Simulation summary

PET-MAD-S 1.6 (machine-learned potential) gives the (10-10) face of NbMo2 (No. 164) (7.9 Å slab) (remark: doubtful: the cells may differ in a second way, such as a distortion that only some of them made, so their differences needn't come from the stated change) a surface energy per unit area of 2.39 J m-2.
SCAN predicts that the (11-20) face of Al2AsSb (No. 160) (6.3 Å slab) has a calculated minimum direct energy gap of 0.290 eV.
DFT (PBEsol) predicts that the (10-10) surface of 4H-Ge (P63/mmc) (3.5 Å film, hydrogen-capped) has a calculated band-gap energy of 1.55 eV.
DFT-LDA predicts that a sheet of PbSnSe3 (remark: doubtful) has a work function φ of 5.62 eV.
AM05 gives the (100) surface of HfTiSi2 (Pmn21) (7.4 Å film) (remark: doubtful: it includes the strain energy of another functional's geometry) a surface energy per unit area of 2.12 J m-2.
PBE+D4 predicts that the (100) face of CaN2 (No. 139) (8.9 Å slab) has a work function φ of 2.51 eV.
DFT-LDA gives neutral interstitial O in cubic SrTiO3 (No. 221) (supercell of 40 atoms) a calculated max. energy gap near EF of 0.868 eV and a calculated energy gap between occupied and unoccupied states of 0.868 eV. When undoped SrTiO3 (perovskite, Pm-3m) is measured, the band gap is 3.25 eV (indirect).
DFT (r2SCAN) gives the (010) face of Co4HfZrSi4 (No. 12) (3.7 Å slab) a surface energy per unit area of 2.58 J m-2.
AM05 gives In2GaAlO6 (No. 146) a ΔHf of -1.97 eV/atom.
DFT (PBE) predicts that Ga6PAs2Sb3 (Pm) has a ΔHf of -0.23 eV/atom.
DFT (PBE) gives the (010) face of Na2CdCl4 (No. 55) (17.7 Å slab) an ionisation energy of 7.18 eV.
DFT (PBEsol) predicts that Sn at the Si position (site 3 of 5) in Si5C (No. 187) (1/30 substitution) has a near-Fermi-level density of states (DOS, window half-width ≈ 0.4 eV) of 0.180 states/eV per atom.
MS2 predicts that rutile MnF2 (P42/mnm) has a highest spin moment of any atom of 4.590 Bohr magnetons. Measurements on it find an ordered moment of 4.98 μB (rutile, for Mn, extrapolated to 0 K).
SevenNet-0 (machine-learned potential) gives C at the N position (next to 2 Hf and 4 Ti) in HfTi4N5 (No. 12) (1/15 substitution) an energy of substitution of 1.61 eV.
r2SCAN+D3(BJ) gives the (001) face of stishovite (SiO2) (4.0 Å slab) an electron affinity of 4.37 eV. In experiments on SiO2 (amorphous), the electron affinity is 0.9 eV (298 K).
SevenNet-0 (machine-learned potential) predicts that YAlO3 (No. 167) has a volume per atom of 10.4 Å^3/atom. Experimentally, YAlO3 (P63/mmc) has a volume of 12.34 Å³/atom (diffraction).
hybrid DFT (HSE06) gives the (001) face of FeSi-type RuSi (No. 198) (7.0 Å slab) a work function φ of 4.77 eV.
DFT (r2SCAN) gives the (110) face of body-centered tetragonal ZnO (5.9 Å slab) a calculated band-gap energy of 1.93 eV. Experiment gives bulk ZnO (wurtzite, P63mc) a band gap of 3.2 eV.
HSEsol predicts that MnO (No. 166) ((0001) biaxial strain, ε∥ = +4.5%) has a calculated max. energy gap near EF of 2.569 eV, a calculated energy gap between occupied and unoccupied states of 2.569 eV and a highest spin moment of any atom of 4.284 Bohr magnetons. As measured, unstrained MnO (Fm-3m) has a band gap of 3.6 eV (298 K). As measured, unstrained MnO (NaCl type, rhombohedrally distorted, R-3m) has an ordered moment of 4.7 μB (for Mn).
B3LYP predicts that F at the O position (site 1 of 2) in NaO (No. 157) (1/18 substitution) has a calculated max. energy gap near EF of 2.245 eV, a calculated energy gap between occupied and unoccupied states of 2.147 eV, a net μ_spin per cell of 1 Bohr magnetons and a highest spin moment of any atom of 0.732 Bohr magnetons.
DFT (PBE) gives the (100) face of BiF3 (No. 62) (9.8 Å slab) a surface energy per unit area of 0.46 J m-2.
DFT (PBEsol) predicts that the (010) face of SiGe (No. 44) (H-capped slab of thickness 5.9 Å) has a centre-to-centre vertical distance between the film's highest and lowest atoms other than hydrogen of 3.916 Å and a minimum pair distance r_min (H atoms omitted) of 2.360 Å.
PET-OMat-S (machine-learned potential) gives Zr2TaC3 (No. 139) a ΔHf of -0.84 eV/atom.
DFT (PBEsol) gives Ga2YInAl2N6 (No. 8) (remark: doubtful: the cell and its end members may not have kept one structure) a formation energy referenced to the C2/m phases of GaInAlN3 and GaYAlN3 of -1.286 meV/atom.